Simulation summary

Within DFT-PBE, AlH3 [R-3c] (-2% uniaxial strain along [0001]) (remark: doubtful) is found to have a unit-cell edge length a of 4.503 Å. In the lab, unstrained AlH3 (R-3c) shows a = 4.449, c = 11.804 Å (powder). Within rVV10, GeBi4Te7 [P-3m1] (-0.75% uniaxial strain along [1-100]) is found to have a unit-cell edge length a of 4.436 Å, a D_calc of 7.188 g/cm3, an avg. NN distance r_NN of 3.115 Å, a d_min(Te–first shell) of 3.068 Å, a longest Te–neighbour distance in the first coordination sphere of 3.324 Å and a ⟨ε_⊥⟩ of 0.232 %. Experimentally, unstrained GeBi4Te7 (P-3m1) has a = 4.356, c = 23.928 Å (powder X-ray diffraction). Experimentally, unstrained GeBi4Te7 (hexagonal, P-3m1) has a density of 7.61 g/cm³. Within rev-vdW-DF2, Sn2OF2 [#12] is found to have a unit-cell edge length a of 9.210 Å, a cell parameter along the b axis of 7.905 Å, a c-axis length of 5.180 Å, a D_calc of 5.184 g/cm3, an avg. NN distance r_NN of 2.136 Å and a lattice parameter β (conventional cell) of 98.07 deg. In experiments on it, a = 9.296, b = 8.076, c = 5.074 Å (diffraction structure determination, on the paper's own axes) and the density is 5.11 g/cm³ (single crystal, measured density). Y2Se2Te [#119] (at a pressure of 2 GPa) was studied in DFT-PBEsol, where its unit-cell edge length a equals 4.255 Å, its c-axis length equals 17.46 Å, its D_calc equals 4.866 g/cm3, its avg. NN distance r_NN equals 2.752 Å, its d_min(Se–first shell) equals 2.660 Å and its longest Se–neighbour distance in the first coordination sphere equals 2.770 Å. TaMo3S6Se2 [#6] ((001) biaxial strain, ε = +1%) was studied in PBE+D3(BJ), where its unit-cell edge length a equals 5.636 Å, its cell parameter along the b axis equals 3.254 Å, its c-axis length equals 12.12 Å, its D_calc equals 6.121 g/cm3, its avg. NN distance r_NN equals 2.439 Å and its d_min(Ta–first shell) equals 2.439 Å. Within PBE+D3(BJ), Ti2Se2STe [#156] (at a pressure of 4 GPa) is found to have a unit-cell edge length a of 3.378 Å, a c-axis length of 12.06 Å, a D_calc of 5.760 g/cm3, an avg. NN distance r_NN of 2.519 Å, a d_min(S–first shell) of 2.398 Å and a longest S–neighbour distance in the first coordination sphere of 2.398 Å. GaBP2 [#156] ((0001) biaxial strain, ε = -1%) was studied in DFT-PBEsol, where its unit-cell edge length a equals 3.454 Å, its c-axis length equals 5.927 Å, its D_calc equals 3.865 g/cm3, its avg. NN distance r_NN equals 2.067 Å, its d_min(P–first shell) equals 1.972 Å and its longest P–neighbour distance in the first coordination sphere equals 2.332 Å. Within DFT-PBEsol, Pt2Ni2SiGe3 [#6] is found to have a unit-cell edge length a of 5.380 Å, a cell parameter along the b axis of 3.573 Å, a c-axis length of 5.991 Å, a D_calc of 10.87 g/cm3, an avg. NN distance r_NN of 2.376 Å and a lattice parameter β (conventional cell) of 90.11 deg. Within DFT-PBEsol, ScInO3 [R3c] is found to have a unit-cell edge length a of 5.401 Å, a c-axis length of 14.41 Å, a D_calc of 5.687 g/cm3, an avg. NN distance r_NN of 2.070 Å, a d_min(O–first shell) of 2.055 Å and a longest O–neighbour distance in the first coordination sphere of 2.271 Å. Within DFT-PBEsol, Mn2NiCuSb2 [R3m] (+0.8% uniaxial strain along [0001]) is found to have a unit-cell edge length a of 4.168 Å, a c-axis length of 20.65 Å, a D_calc of 7.628 g/cm3, an avg. NN distance r_NN of 2.535 Å, a d_min(Sb–first shell) of 2.532 Å and a longest Sb–neighbour distance in the first coordination sphere of 2.946 Å. Within DFT-PBE, Mg6SiSnGe [#44] ((010) biaxial strain, ε = +1.6%) is found to have a unit-cell edge length a of 4.698 Å, a cell parameter along the b axis of 6.481 Å, a c-axis length of 14.04 Å, a D_calc of 2.838 g/cm3, an avg. NN distance r_NN of 2.806 Å and a d_min(Ge–first shell) of 2.808 Å. Co2Pt3PdSi3 [#38] (uniaxial strain ε = +2.25% along [100]) was studied in DFT-PBEsol, where its unit-cell edge length a equals 3.560 Å, its D_calc equals 12.23 g/cm3 and its avg. NN distance r_NN equals 2.369 Å. Hg2SSe [#1] was studied in DFT-PBEsol, where its unit-cell edge length a equals 4.253 Å, its cell parameter along the b axis equals 7.372 Å, its c-axis length equals 8.145 Å, its D_calc equals 7.806 g/cm3 and its avg. NN distance r_NN equals 2.580 Å. Within DFT-PBEsol, FeB-type TiSi [Pnma] (at 5 GPa) is found to have a unit-cell edge length a of 6.372 Å, a cell parameter along the b axis of 3.591 Å, a c-axis length of 4.919 Å, a D_calc of 4.482 g/cm3, an avg. NN distance r_NN of 2.445 Å and a d_min(Si–first shell) of 2.370 Å. In experiments on TiSi (Pnma), a = 6.55, b = 3.64, c = 4.99 Å (published cell of synthetic TiSi, on the paper's own axes). In experiments on TiSi (Pnma) at ambient pressure, the density is 4.21 g/cm³ (X-ray). Within DFT (LDA), CdSiBi2 [#156] is found to have a unit-cell edge length a of 4.497 Å, a c-axis length of 7.460 Å, a D_calc of 7.097 g/cm3 and an avg. NN distance r_NN of 2.703 Å. ScAlN2 [P3m1] (at 8 GPa) was studied in DFT-PBE, where its unit-cell edge length a equals 3.303 Å, its c-axis length equals 5.080 Å, its D_calc equals 3.458 g/cm3, its avg. NN distance r_NN equals 1.926 Å, its d_min(Sc–first shell) equals 2.004 Å and its longest Sc–neighbour distance in the first coordination sphere equals 2.134 Å. Within PBE+U, Eu2PtCu2Si5 [#72] is found to have a unit-cell edge length a of 10.09 Å, a cell parameter along the b axis of 11.67 Å and a c-axis length of 5.930 Å. A 2D slab of Ga4SeS3 (uniaxial ΔL/L_0 = -0.8% along the in-plane direction orthogonal to a shortest lattice vector) was studied in DFT-r2SCAN, where its unit-cell edge length a equals 3.652 Å, its cell parameter along the b axis equals 6.254 Å, its avg. NN distance r_NN equals 2.347 Å, its thickness between the outermost atoms equals 4.712 Å, its d_min(S–first shell) equals 2.320 Å and its longest S–neighbour distance in the first coordination sphere equals 2.349 Å. Within DFT-PBEsol, SmAuSn [P63mc] is found to have a unit-cell edge length a of 4.733 Å, a c-axis length of 7.420 Å, a D_calc of 10.75 g/cm3 and an avg. NN distance r_NN of 2.898 Å. SiGe [#187] was studied in DFT-PBE, where its unit-cell edge length a equals 3.948 Å, its c-axis length equals 13.04 Å, its D_calc equals 3.802 g/cm3, its avg. NN distance r_NN equals 2.418 Å, its d_min(Si–first shell) equals 2.391 Å and its longest Si–neighbour distance in the first coordination sphere equals 2.436 Å. Within DFT-PBEsol, 14H-SiC [P3m1] (-0.8% uniaxial strain along [11-20]) is found to have a unit-cell edge length a of 3.079 Å, a c-axis length of 35.28 Å, a D_calc of 3.234 g/cm3, an avg. NN distance r_NN of 1.880 Å, a d_min(Si–first shell) of 1.879 Å and a longest Si–neighbour distance in the first coordination sphere of 1.893 Å. In experiments on unstrained SiC (4H, P63mc), the density is 3.16 g/cm³. In experiments on unstrained SiC (P3m1), a = 3.08, c = 35.277 Å (diffraction). Within DFT-PBE, PtSiCSn [P3m1] is found to have a unit-cell edge length a of 3.315 Å, a c-axis length of 14.03 Å, a D_calc of 8.805 g/cm3, an avg. NN distance r_NN of 2.157 Å, a d_min(Sn–first shell) of 2.120 Å and a longest Sn–neighbour distance in the first coordination sphere of 2.774 Å. B2 CsCl was studied in DFT-PBEsol, where its unit-cell edge length a equals 4.063 Å, its D_calc equals 4.169 g/cm3, its avg. NN distance r_NN equals 3.518 Å, its d_min(Cl–first shell) equals 3.518 Å and its longest Cl–neighbour distance in the first coordination sphere equals 3.518 Å. Experiment gives CsCl (Pm-3m) a = 4.12 Å (cubic CsCl type, quoted experimental value) and a density of 3.99 g/cm³ (CsCl type, 293 K, X-ray density). Hg2AsF [#160] (at a pressure of 1 GPa) was studied in DFT-PBE, where its unit-cell edge length a equals 4.452 Å, its c-axis length equals 18.02 Å, its D_calc equals 7.976 g/cm3, its avg. NN distance r_NN equals 2.533 Å, its d_min(As–first shell) equals 2.565 Å and its longest As–neighbour distance in the first coordination sphere equals 2.585 Å.